According to r²SCAN+rVV10, LaNi<sub>2</sub>Ge<sub>2</sub> [No. 139] has a heat of formation of -0.72 eV atom⁻¹.
According to DFT-PBE, Sr<sub>2</sub>PtAg [No. 38] has a heat of formation of -0.57 eV atom⁻¹.
According to r²SCAN+rVV10, Cs<sub>2</sub>CuHSe<sub>2</sub> [No. 12] has a heat of formation of -0.84 eV atom⁻¹.
According to r²SCAN+D4, ThZr<sub>2</sub>Ir<sub>3</sub>Sb<sub>3</sub> [No. 44] has a heat of formation of -1.05 eV atom⁻¹.
Measurements on Mn2B (I4/mcm) find a formation enthalpy of -91.6 kJ/mol (tetragonal, 298 K). According to DFT-PBE, Mn2B [I4/mcm] has a heat of formation of -0.39 eV atom⁻¹.
Experimentally, Cs2NaYCl6 (Fm-3m) has a formation enthalpy of -2400 kJ/mol (ideal cryolite (elpasolite), cubic, single crystal, 298 K, solution calorimetry with thermochemical cycle). According to DFT (r2SCAN), double perovskite Cs<sub>2</sub>NaYCl<sub>6</sub> has a heat of formation of -2.47 eV atom⁻¹.
As measured, Ga2O3 (C2/m) has a formation enthalpy of -1080 kJ/mol (298 K). According to r²SCAN+rVV10, β-Ga2O3 [C2/m] has a heat of formation of -2.15 eV atom⁻¹.
According to DFT-PBE, B2 LiMg [No. 221] has a heat of formation of -0.06 eV atom⁻¹.
Experiment gives LiAlO2 (P41212) a formation enthalpy of -1190 kJ/mol (298 K, Kubaschewski's thermochemical tables). According to DFT (r2SCAN), LiAlO2 [P-3m1] has a heat of formation of -2.96 eV atom⁻¹.
At the DFT (r2SCAN) level, NaAuSn [No. 62] shows a heat of formation of -0.39 eV atom⁻¹.
At the r²SCAN+D4 level, ThTeF<sub>2</sub> [No. 11] shows a heat of formation of -3.25 eV atom⁻¹.
At the r²SCAN+rVV10 level, Lu2SiI2 [R-3m] shows a heat of formation of -1.24 eV atom⁻¹.
At the DFT-PBE level, SrGa<sub>4</sub> [No. 139] shows a heat of formation of -0.42 eV atom⁻¹.
At the DFT (r2SCAN) level, MgInZr<sub>4</sub>N<sub>3</sub> [No. 156] shows a heat of formation of -1.34 eV atom⁻¹.
According to vdW-DF3-opt2, TlBiCl<sub>6</sub> [No. 12] has a heat of formation of -0.95 eV atom⁻¹.
In the lab, GaP (F-43m) shows a formation enthalpy of -103.2 kJ/mol (298 K, tin solution calorimetry). At the r²SCAN+rVV10 level, GaP shows a heat of formation of -0.52 eV atom⁻¹.
At the HSE06+D3 level, AlSbO<sub>3</sub> [No. 148] shows a heat of formation of -2.26 eV atom⁻¹.
At the DFT-PBE level, CsLu<sub>2</sub>In<sub>3</sub> [No. 139] (nonmagnetic calculation) shows a heat of formation of -0.20 eV atom⁻¹.
At the DFT (r2SCAN) level, ThCr2Si2-type BaPd<sub>2</sub>As<sub>2</sub> (nonmagnetic calculation) shows a heat of formation of -0.83 eV atom⁻¹.
At the DFT (r2SCAN) level, SrYScO<sub>4</sub> [No. 91] shows a heat of formation of -3.59 eV atom⁻¹.
According to DFT (r2SCAN), PtBe [No. 198] has a heat of formation of -0.65 eV atom⁻¹.
According to r²SCAN+rVV10, BiCdO2Cl [R-3m] has a heat of formation of -1.25 eV atom⁻¹.
According to DFT (r2SCAN), Zr<sub>2</sub>Pt<sub>2</sub>GaAs [No. 122] has a heat of formation of -1.13 eV atom⁻¹.
According to DFT (r2SCAN), YAlF<sub>6</sub> [No. 166] has a heat of formation of -4.02 eV atom⁻¹.